Calculated properties

[DFT (PBEsol)] RuCo3Si8 in C2/m, 3 GPa: volume = 13 Å³ per atom
[DFT (PBEsol)] BaSrO2 in P4/mmm, at 12 GPa: volume = 17 Å³ per atom
[r2SCAN meta-GGA] NiMo2 in I4/mmm: volume = 14 Å³ per atom
[MEAM (force field)] Ni3Fe in Pmmn: volume = 11 Å³ per atom; vs observed: Ni3Fe (Pm-3m): volume 11.14 Å³/atom (diffraction)
[DFT (PBEsol)] wurtzite GaSb in P6_3mc: volume = 29 Å³ per atom
[CHGNet 0.3.0 (machine-learned potential)] ThB12 in Fm-3m: volume = 8 Å³ per atom
[MACE-MPA-0 (machine-learned potential)] HoCoCd2Ga3 in P-4m2, +3% biaxial strain in the (001) plane: volume = 20 Å³ per atom
[DFT (PBE)] GeSc2Se2Te2 in I-4m2: volume = 26 Å³ per atom
[DFT (PBE)] Y3TiN4 in Pm-3m: volume = 13 Å³ per atom
[r2SCAN meta-GGA] InGa2As3 in Imm2: volume = 25 Å³ per atom
[DFT (PBE)] SrOs4Sb12 in Im-3: volume = 25 Å³ per atom
[PET-MAD-S 1.6 (machine-learned potential)] InGaPSb in Pmm2, -1.6% biaxial strain in the (010) plane: volume = 27 Å³ per atom